When W4Si3Ge5 (Imm2, no. 44) (at 10 gigapascals) is calculated with GGA-PBEsol (remark: without LO-TO splitting), the highest zone-center phonon frequency is 387 cm⁻¹. We ran HSE06 hybrid DFT on B27 titanium monosilicide (strained +1.12% in shear between [100] and [010]) (remark: without LO-TO splitting) and found that its highest zone-center phonon frequency is 474 cm⁻¹. In experiments on Bi2Te3 (rhombohedral tetradymite-type, R-3m), the highest zone-centre phonon is 138.7 cm⁻¹ (single crystal, 15 K, polarized Raman). When bismuth(III) telluride (P2_1/m, no. 11) is calculated with GGA-PBEsol (remark: without LO-TO splitting), the highest zone-center phonon frequency is 137 cm⁻¹. We ran HSE06 hybrid DFT on CrLuY2O (P4/mmm, no. 123) (at 15 gigapascals) (remark: without LO-TO splitting) and found that its highest zone-center phonon frequency is 516 cm⁻¹. We ran rigid-ion Morse (force field) on Sc2MgGeO6 (P-3m1, no. 164) (biaxially strained by +1.6% in the (0001) plane) (remark: without LO-TO splitting) and found that its highest zone-center phonon frequency is 916 cm⁻¹. We ran r2SCAN meta-GGA on Ru2Ni2Sr2Si3Ge (C2, no. 5) (remark: without LO-TO splitting) and found that its highest zone-center phonon frequency is 416 cm⁻¹. We ran r2SCAN meta-GGA on GaCo3Sc2 (R-3m, no. 166) (at 5 gigapascals) (remark: without LO-TO splitting) and found that its highest zone-center phonon frequency is 364 cm⁻¹. We ran GGA-PBEsol on Ga2PtAgTi2 (P-6m2, no. 187) (remark: without LO-TO splitting) and found that its highest zone-center phonon frequency is 277 cm⁻¹. When Ag2SrS2 (I4_1/amd, no. 141) is calculated with r2SCAN meta-GGA (remark: without LO-TO splitting), the highest zone-center phonon frequency is 339 cm⁻¹. We ran r2SCAN meta-GGA on Cs4TlF5 (I4) (remark: without LO-TO splitting) and found that its highest zone-center phonon frequency is 223 cm⁻¹. When PtSnZr2Se8 (P3m1, no. 156) is calculated with rVV10 (remark: without LO-TO splitting), the highest zone-center phonon frequency is 242 cm⁻¹. When černýite (CCdTS) (at 6 gigapascals) is calculated with GGA-PBEsol (remark: without LO-TO splitting), the highest zone-center phonon frequency is 374 cm⁻¹.